DFT results

Crystal	Symmetry	System	experiment	Functional	Result
Ba2 Co1 La2 O12 Te2	No. 148	-	ordered moment = 0.63 μB (for Co, 1.6 K, powder neutron diffraction), saturation moment per atom = 0.1105 μB (powder, in a saturating field, 1.3 K, pulsed-field magnetisation)	DFT-r2SCAN	largest atomic moment 2.56 μB; magnetisation 0.00 T; lead of parallel spins over the best other order -8 meV per magnetic atom
Nd1 Ni1 Sn1	No. 62	(210) face, without spin polarization	-	DFT-r2SCAN	surface energy 1.14 J/m²
Zn5SeS4	I-4m2	-	-	G₀W₀@r2SCAN	calculated excess of the least direct gap over the band gap by G0W0, before the exciton 0.00 eV
Rb2NaAlO3	P-1	-	-	DFT-HSE06	calculated band gap 4.35 eV
La1 N4 P1 Zn2	No. 121	-	-	r2SCAN+rVV10	density 6.26 g/cm³; energy above competing phases -67 meV/atom; cohesive energy 4.73 eV/atom
Mn2Pt5Ga	Pbam	-	-	DFT-r2SCAN	largest atomic moment 4.09 μB; magnetisation 0.00 T; size of the spin polarisation at Fermi level 0.00 %; lead of parallel spins over the best other order -4.8 meV per magnetic atom
ordered ZnGe0.5Si0.5P2	No. 82	(100) face	-	DFT-r2SCAN	surface energy 1.05 J/m²
Cu3 Ti2	No. 129	(112) face	-	DFT-PBEsol	surface energy 2.18 J/m²
KNaZn3O4	Cm	-	-	DFT-r2SCAN	density 4.45 g/cm³; energy above competing phases 7 meV/atom; cohesive energy 3.55 eV/atom
B2 Li4 O5	No. 15	-	-	r2SCAN+rVV10	net magnetic moment 0.00 μB per atom
Sn1 Yb1	No. 123	-	-	r2SCAN+rVV10	formation energy -0.77 eV per atom
ordered CdGeAs0.5P1.5	No. 5	(30-1) face	-	DFT-r2SCAN	surface energy 0.70 J/m²
pyroxene-type iron metagermanate	-	-	FeGeO3 (phase not stated): bulk modulus = 90 GPa	r2SCAN+U	bulk modulus 125 GPa
Cr1 Sb5 Ti10	No. 97	-	-	r2SCAN+DMFT at 600 K with a fixed double counting, paramagnetic	paramagnet's gap by DMFT 0.0 eV; mass enhancement by DMFT 1.25; electronic heat capacity coefficient γ by DMFT, per formula unit 42.3 mJ/(mol K²); largest instantaneous local moment along one axis by DMFT 2.07 μB; paramagnet's largest lasting local moment along one axis by DMFT 0.39 μB
ZrSnO4	Cmmm	-	-	G₀W₀@r2SCAN	calculated excess of the least direct gap over the band gap by G0W0, before the exciton 0.00 eV
Ge2 Hf2 Ta1	No. 127	-	-	DFT-r2SCAN	volume 17.9 Å³ per atom
Rb2CuTaSe4	Fddd	-	-	r2SCAN+rVV10	net magnetic moment 0.00 μB per atom
Ba1 Mg1 Na2 O8 P2	No. 147	ion: Na, by: vacancy, directions: 1	-	r2SCAN (on a learned potential's structures, which DFT didn't relax again where its forces were small, with any size correction from that potential's own relaxations)	migration barrier for Na by vacancies along the easiest path 1.68 eV
GeSi2O6	C2	-	-	DFT-HSE06	calculated least direct gap 6.98 eV
orthorhombic neodymium orthoferrite	-	-	-	UppASD on a fit to orders in HSE06	Néel temperature that the spin dynamics takes 744 K; frequency of the highest magnons at 300 K 16.9 THz; width of the highest magnons' line at 300 K 1.2 THz
NiVO4	C2/c	-	-	DFT-HSE06	calculated band gap 2.19 eV
Al1 Mg3 N1	No. 221	-	-	DFT-r2SCAN	formation energy -0.32 eV per atom
Mn3 Na1 Te6	No. 164	-	-	r2SCAN+rVV10	calculated band gap 0.00 eV
Sc1 Sr1 Te4 Y1	No. 10	-	-	DFT-HSE06	calculated least direct gap 1.08 eV